First-principles data

When rhombohedral Th3N4 in R-3m is calculated with DFT-HSE06, the computed band gap is 2.39 eV. In the lab, Th3N4 (R-3m) shows a band gap of 1.7 eV.
When ZnGeN2 in I-42d is calculated with DFT-r2SCAN, the field gradient Vzz (Zn) is 2.72 ×10²¹ V/m², the field gradient's asymmetry (Zn) is 0.00, the quadrupole coupling size (Zn) is 8.04 MHz, the highest NQR line (Zn) is 2.41 MHz, the field gradient Vzz (Ge) is -1.44 ×10²¹ V/m² and the field gradient's asymmetry (Ge) is 0.00.
We ran DFT-r2SCAN on tetragonal Al2Zn2Sr in I4/mmm and found that its shear modulus is 45.4 GPa, its Young's modulus is 110 GPa, its Poisson ratio is 0.21, its density is 4.45 g/cm³, its hydrostatic bulk modulus is 62.6 GPa and its universal anisotropy index is 0.35.
We ran DFT-r2SCAN on trigonal AgIrBa6 in P-31c and found that its volume is 51.8 Å³ per atom.